DFT results

formula	symmetry	system	lab value	functional	remark	result
Cu3Ni4Ge2	P-3m1, #164	-	-	DFT-PBEsol	-	formation energy per atom -0.19 eV per atom
Sn3SiGe4	Cm	at 0.5 GPa	-	DFT-HSE06	-	density of states within about 0.2 eV of the Fermi energy 0.036 states/eV per atom
ordered Cd0.25Zn0.75S	P-4m2, #115	constrained to the CdZn3Se4 lattice	Cd0.25Zn0.75S (alloy, P63mc): band gap 3.2 eV (film, optical absorption)	DFT-HSE06	-	calculated energy gap 2.27 eV
Rb2CaCl4	I4/mmm, #139	-	-	DFT-PBEsol	without LO-TO splitting	highest phonon wavenumber at q = 0 (without LO–TO splitting) 298 cm-1
alpha-PbO	P4/nmm, #129	+3% biaxial strain parallel to (110)	-	rVV10	without LO-TO splitting	highest phonon wavenumber at q = 0 (without LO–TO splitting) 389 cm-1
MgTl2Se4	P-42m, #111	-	-	PET-OMAD-S (machine-learned potential)	-	formation energy per atom -0.43 eV per atom
YNaSSe	Cmmm	-	-	MACE-MPA-0 (machine-learned potential)	-	formation energy per atom -1.68 eV per atom
half-Heusler LiCdSb	-	-	-	DFT-PBEsol	without LO-TO splitting	highest phonon wavenumber at q = 0 (without LO–TO splitting) 239 cm-1
AgRhS2	R-3m, #166	constrained to the AuRhS2 lattice	-	DFT-HSE06	-	calculated energy gap 1.80 eV
PtPd2Au	P4/mmm, #123	-	-	r2SCAN-L	-	atomic volume 16.0 Å³/atom
Y6InBiCO	F-43m, #216	-	-	SCAN	-	density of states within about 0.4 eV of the Fermi energy 0.612 states/eV per atom; energy of mixing ΔE_mix (reference states: Y6InBiO2 and Y6InBiC2, both in space group Fm-3m) -23.60 meV atom⁻¹
CsAlS2	C2/c	+2.4% uniaxial strain along [010]	-	DFT-PBEsol	-	min. optical phonon freq. at Γ (imag. as negative) 36.60 cm-1; ⟨ε_∞⟩ 3.583; isotropically averaged refractive index n(λ → ∞) 1.893
LaInF6	Fm-3m, #225	+1% biaxial strain parallel to (001)	-	DFT-PBEsol	-	calculated minimum vertical band gap 5.998 eV
HfFe4Pd	F-43m, #216	-	-	PBEsol+DMFT	-	calculated energy gap 0.00 eV
ordered Mg0.6Hg0.4Se	R3m, #160	-	-	DFT (LDA)	-	average electron effective mass 0.05 m_0
GaAl2PAs2	P3m1, #156	-	-	DFT-r2SCAN	-	unit cell dimension a 3.964 Å; c 9.702 Å; density 3.831 g/cm^3; average nearest-neighbor distance 2.412 Å; shortest bond length from P to its first coordination sphere 2.375 Å; distance from phosphorus to the furthest atom in its first coordination sphere 2.406 Å
SrPb2SnO	P4/mmm, #123	constrained to the Ba2SrSnO lattice	-	DFT-HSE06	-	calculated energy gap 0.00 eV
Mg4Mn4Sn3Ge	I4mm, #107	-	-	SCAN	-	density of states within about 0.4 eV of the Fermi energy 0.467 states/eV per atom; spin polarization P close to the Fermi level -32.91 %; maximum spin magnetic moment on a single atom 3.820 μB
PtCdAgZn	P4mm, #99	-	-	DFT-r2SCAN	-	density 11.93 g/cm^3; average nearest-neighbor distance 2.747 Å; unit cell dimension a 2.954 Å; c 7.670 Å; mean Cd-site bond distance (CN = 12) 2.953 Å
HfNi2Si2	I4/mmm, #139	at 10 GPa	-	WC	without LO-TO splitting	highest phonon wavenumber at q = 0 (without LO–TO splitting) 574 cm-1
Sr2TeI2	P-3m1	+1% biaxial strain in the (0001) plane	-	DFT (LDA)	without LO-TO splitting	highest phonon wavenumber at q = 0 (without LO–TO splitting) 152 cm-1
Ti2W3C2N3	P3m1, #156	-	-	PBEsol+SOC	-	net magnetization 0.06 μB per atom
LiInS2	R-3m, #166	-	-	DFT-r2SCAN	-	average electron effective mass 0.48 m_0
Mg2Os2P	P4/mbm, #127	-	-	PET-OMat-S (machine-learned potential)	-	elastic constant C44 36.76 GPa; ν (Hill average) 0.345; longitudinal wave velocity of the polycrystalline aggregate 4.755 km s⁻¹; isotropic aggregate V_S 2.312 km s⁻¹; Θ_D (elastic) 304.4 K
Co	Pm-3n, #223	-	-	DFT-r2SCAN	-	min. optical phonon freq. at Γ (imag. as negative) 105.2 cm-1
Mg2LuAs2	P-3m1, #164	-	-	DFT (LDA)	without LO-TO splitting	highest phonon wavenumber at q = 0 (without LO–TO splitting) 294 cm-1
BaSr3Hf4O12	P4/mmm	on the lattice of BaSr3Ti4O12	-	G0W0+BSE	-	refractive index at 589 nm including excitonic effects 2.029
Ag2SiSe3	Imm2, #44	-	-	SevenNet-l3i5 (machine-learned potential)	-	min. optical phonon freq. at Γ (imag. as negative) 34.80 cm-1
Sc3AuZn3Si2	P-62m, #189	-	-	DFT-PBEsol	-	elastic constant C33 188.9 GPa; elastic constant C44 89.15 GPa; ν (Hill average) 0.246; longitudinal wave velocity of the polycrystalline aggregate 5.623 km s⁻¹; isotropic aggregate V_S 3.262 km s⁻¹; Θ_D (elastic) 422.8 K
HfZrSe2Te2	Cm, #8	-3% biaxial strain parallel to (100)	-	rVV10	-	density of states within about 0.2 eV of the Fermi energy 0.261 states/eV per atom; elastic strain energy 16.44 meV atom⁻¹; mean in-plane normal stress in the tension-positive convention -3.091 GPa
Ag2CuSiSSe3	Cm, #8	-	-	DFT (LDA)	-	density of states within about 0.2 eV of the Fermi energy 0.638 states/eV per atom
Ga5AlP2As4	R3, #146	+2.4% strain applied along the [1-100] axis	-	GFN1-xTB (tight binding)	without LO-TO splitting	highest phonon wavenumber at q = 0 (without LO–TO splitting) 359 cm-1